KTlPdClBr$_3$ (space group Pm) was studied in PBEsol, where its formation energy equals -1.04 eV/atom.

Within AM05, InAlN$_2$ (space group I$\bar{4}$2d) (-0.5% [001] uniaxial strain) is found to have a volume of 12.7 Å³/atom.

B$_4$NP$_2$As (space group Cm) was studied in r2SCAN, where its computed smallest direct gap equals 1.135 eV.

Within r2SCAN, In$_3$GaP$_2$As$_2$ (space group Amm2) (sheared by +1.12% between the [100] and [010] axes) is found to have an energy relative to the unstrained cell of 0.234 meV/atom and a shear stress of 0.261 GPa.

Pb$_2$SeTe (space group R$\bar{3}$m) (-3% biaxial strain parallel to (0001)) was studied in r2SCAN, where its energy relative to the unstrained cell equals 12.91 meV/atom and its mean in-plane stress, positive in tension equals -2.205 GPa.

Na$_3$AuO (space group Pm$\bar{3}$m) was studied in MACE-MPA-0 (machine-learned potential), where its longitudinal speed of sound in a polycrystal equals 3.702 km/s, its transverse speed of sound in a polycrystal equals 2.147 km/s and its elastic Debye temperature equals 259.3 K.

Within PBEsol, SnGe$_3$S$_8$ (space group P$\bar{4}$) is found to have a density of 3.348 g/cm³, a mean distance to the nearest neighbour of 2.244 Å, a lattice constant a of 5.640 Å, a lattice constant c of 9.249 Å and a mean distance from the S site to its 2 nearest neighbours of 2.277 Å.

Within HSE06, ZrGaAl$_2$ (space group I4/mmm) (at 5 GPa) is found to have a lowest optical phonon at the zone centre (negative if imaginary) of 87.11 cm⁻¹.

Within LDA, rock-salt MgSe (space group Fm-3m) (remark: without LO-TO splitting) is found to have a highest zone-center phonon of 197 cm-1.

Within PBEsol, Cu4SSeTe2 (space group P3m1) (+3% biaxial strain in the (10-10) plane, other dimensions held) (remark: without LO-TO splitting) is found to have a highest zone-center phonon of 256 cm-1.

Zn2SnSiO6 (space group R3) was studied in r2SCAN (remark: without LO-TO splitting), where its highest zone-center phonon equals 708 cm-1.

Al$_3$B$_4$N$_7$ (space group R3m) (at 5 GPa) was studied in r2SCAN, where its volume equals 7.7 Å³/atom.

Within MACE-MPA-0 (machine-learned potential), Mg$_2$GeO$_4$ (space group Imma) (at 8 GPa) is found to have a volume of 10.2 Å³/atom. Experimentally, Mg2GeO4 (Fd-3m) at ambient pressure has a volume of 10.01 Å³/atom (diffraction).

Within r2SCAN, Al$_2$In$_2$NP$_2$As (space group Pm) is found to have a mean distance from Al to its nearest neighbour of 1.898 Å and a mean distance from In to its nearest neighbour of 2.405 Å.

LaBiRuAlO$_6$ (space group R3) (at 12 GPa) was studied in WC, where its volume equals 11.0 Å³/atom.

TaZnGa$_2$ (space group P4/mmm) was studied in r2SCAN, where its resistivity times mean free path, ρλ (in the basal plane) equals 8.950 10⁻¹⁶ Ω m² and its resistivity times mean free path, ρλ (along c) equals 8.973 10⁻¹⁶ Ω m².

NaGeO6I (space group P312) was studied in PET-OMat-S (machine-learned potential), where its volume equals 13.2 Å³/atom.

NbO (space group P$\bar{6}$m2) was studied in RPA@r2SCAN, where its formation energy equals -1.59 eV/atom. Experimentally, NbO (Pm-3m) has a formation enthalpy of -408.78 kJ/mol, or -2.1183 eV/atom (298 K).

LaNiAs (space group I4$_1$md) was studied in OFR2, where its volume equals 20.0 Å³/atom.

Within vdW-DF2, RbK2Nb3O9 (space group P3m1) is found to have a computed band gap of 2.32 eV.

SnSi5 (space group I-4m2) (-1.5% uniaxial strain along [001]) was studied in GW (G0W0@HSE06), where its computed band gap equals 0.88 eV.

La4Ga2Sn3Ge3 (space group C2) was studied in PBEsol, where its lowest optical phonon at the zone centre (negative if imaginary) equals -37.11 cm⁻¹.

Within PBEsol, CaMg$_2$Te$_3$ (space group Immm) is found to have a lowest optical phonon at the zone centre (negative if imaginary) of 62.30 cm⁻¹, a mean electronic relative permittivity of 8.220 and a long-wavelength refractive index (mean over directions) of 2.867.

La$_2$GaSi$_2$ (space group P4/mbm) was studied in HSE06, where its computed band gap equals 0.00 eV.